When BiLu5Se4 (space group Immm) is calculated with DFT-PBEsol, the atomic volume is 22.9 Å3/atom.

When L10 RhV (+2% strain applied along the [100] axis) is calculated with HISS, the atomic volume is 13.2 Å3/atom. As measured, unstrained RhV (P4/mmm) has a volume of 13.58 Å³/atom (diffraction).

We ran HSE12 on ZrNi2Si2 (space group I4/mmm) (+1% biaxial strain in the (100) plane) and found that its atomic volume is 13.6 Å3/atom. When unstrained ZrNi2Si2 (I4/mmm) is measured, the volume is 13.61 Å³/atom (diffraction).

We ran DFT-PBEsol on BaGe4Ni2SrZn2 (space group C222) and found that its atomic volume is 18.8 Å3/atom.

When Cl4Si (space group I-43m) (P = 1.5 GPa) is calculated with HSE06+D3, the atomic volume is 29.0 Å3/atom.

When BaPd2Sb2 (space group C2/m) (at 3 GPa) is calculated with DFT-r2SCAN, the atomic volume is 23.9 Å3/atom.

When CoMnNi2Pd2 (space group P2/m) (+0.75% strain applied along the [010] axis) is calculated with DFT-HSE06 (remark: doubtful), the atomic volume is 13.7 Å3/atom.

We ran DFT-PBEsol on HfZr2N (space group Immm) (+0.75% biaxial strain in the (001) plane) and found that its atomic volume is 17.8 Å3/atom.